Calculated properties

Nb2Ru2CN (space group Pm) | PBEsol (remark: without LO-TO splitting) | top optical phonon: 623 cm-1
Sb4AsPS4 (space group Cm) | r²SCAN+SOC (remark: doubtful: it includes the strain energy of another functional's geometry) | energy of formation: -0.2 eV/atom
BaScS2F (space group P4/mmm) | r2SCAN | mean electron mass: 0.39 m_e
monoclinic gallium monotelluride (space group C2/m) | LDA | volume: 28 Å³/atom; vs expt.: volume 29.94 Å³/atom (diffraction)
TaNb2Co6Cu3 (space group Immm) | PET-OMat-S (machine-learned potential) | bulk modulus: 204 GPa
WN (tungsten mononitride) (space group P-62m) | SCAN | density of states within about 0.2 eV of the Fermi level: 0.784 states/eV per atom
Ti4HfC4 (space group I4/m) | GFN1-xTB (tight binding) | shear modulus (Hill average): 96.03 GPa | Young's modulus (Hill average): 247.8 GPa | elastic constant C11: 315.9 GPa | elastic constant C12: 111.5 GPa | elastic constant C13: 137.4 GPa | elastic constant C33: 382.2 GPa
Pb2Ge2STe3 (space group R3m), +1.2% biaxial strain parallel to (0001) | mBJ | computed band gap: 1.1 eV
RbNaZnO2 (space group C2/c), keeping the KNaZnO2 lattice | HSE06 | mean distance to the nearest neighbour: 2.205 Å | mean distance from the Rb site to its 10 nearest neighbours: 2.992 Å
Ca2AgMg (space group Amm2) | r2SCAN | energy of formation: -0.1 eV/atom
Al3PAs2 (space group P3m1), +1% uniaxial strain parallel to [1-100] | DSH | computed smallest direct gap: 3.027 eV
Na4H2O2BrCl (space group Pm), -1% uniaxial strain parallel to [010] | PBEsol | energy relative to the unstrained cell: 0.290 meV/atom | uniaxial stress, positive in tension: -0.590 GPa
Rb3K3Hg3TeSe2 (space group Imm2) | r2SCAN | density: 5.016 g/cm³ | mean distance to the nearest neighbour: 3.496 Å | lattice constant a: 5.806 Å | lattice constant b: 17.42 Å | lattice constant c: 8.252 Å | mean distance from Te to its 8 nearest neighbours: 3.672 Å
Pd3Sn (space group Pmmn), keeping the Ag3Sn lattice | r2SCAN | lowest optical phonon at the zone centre (negative if imaginary): 31.64 cm⁻¹
MgZnSi2As4 (space group Pc) | PET-MAD-S 1.6 (machine-learned potential) | transverse speed of sound in a polycrystal: 2.977 km/s | elastic Debye temperature: 348.8 K
β-CoGa, +1% uniaxial strain parallel to [001] | PBEsol | energy relative to the unstrained cell: 0.312 meV/atom | uniaxial stress, positive in tension: 0.731 GPa
Ca2PtAuN (space group P4/mmm) | HSE06 | density of states within about 0.2 eV of the Fermi level: 0.391 states/eV per atom | shear modulus (Hill average): 40.78 GPa | Young's modulus (Hill average): 104.7 GPa | elastic constant C11: 119.5 GPa | elastic constant C12: 28.29 GPa | elastic constant C13: 60.05 GPa
Fe4SiGe3 (space group Im-3m) | RPA@r²SCAN | energy of mixing from FeSi and FeGe in the Pm-3m structure: 13.01 meV/atom
Ca3PBr3 (space group Pm-3m), -1% uniaxial strain parallel to [001] | PET-OMat-S (machine-learned potential) | volume: 29 Å³/atom
Ag2AuTlTiO4 (space group P-42m) | MACE-MPA-0 (machine-learned potential) (remark: without LO-TO splitting) | top optical phonon: 586 cm-1
CuSn2Sb (space group R-3m) | PBEsol | lowest optical phonon at the zone centre (negative if imaginary): 68.06 cm⁻¹
Mg2IrAl3 (space group R-3m) | LDA | density of states within about 0.2 eV of the Fermi level: 0.349 states/eV per atom
TiNb5 (space group C2/m) | HSE06 | energy of formation: 0.0 eV/atom
Cd2GaBiO6 (space group R3) | MACE-MPA-0 (machine-learned potential) | energy of formation: -1.3 eV/atom
chalcopyrite silver gallium disulfide | r2SCAN | energy of formation: -0.6 eV/atom; vs expt.: formation enthalpy -302.8 kJ/mol (298 K, EMF)
BeZnSi2Sb4 (space group I-4) | r2SCAN | hole mass (harmonic mean over directions): 0.154 m_e
Ti4Ni4In2BiSb (space group I-4) | DSH | computed band gap: 0.2 eV
BeAg2TiSe4 (space group I-4), at 2 GPa | HSE06 | computed band gap: 2.0 eV
Ba4As (space group Pm-3m) | SevenNet-0 (machine-learned potential) | lowest optical phonon at the zone centre (negative if imaginary): 31.42 cm⁻¹
Ca2La4Mn2ON (space group I4/mmm) | HSE06 | computed band gap: 0.0 eV
PtSnTe3S (space group P3m1), +1% uniaxial strain parallel to [11-20] | r²SCAN+D3(BJ) | lowest optical phonon at the zone centre (negative if imaginary): 27.19 cm⁻¹
TaMo4 (space group I4/m) | r2SCAN | lattice constant a: 7.105 Å | lattice constant c: 3.178 Å | density: 11.69 g/cm³ | mean distance to the nearest neighbour: 2.739 Å | shortest distance from Mo to its first shell of neighbours: 2.731 Å | longest distance from Mo to its first shell of neighbours: 2.773 Å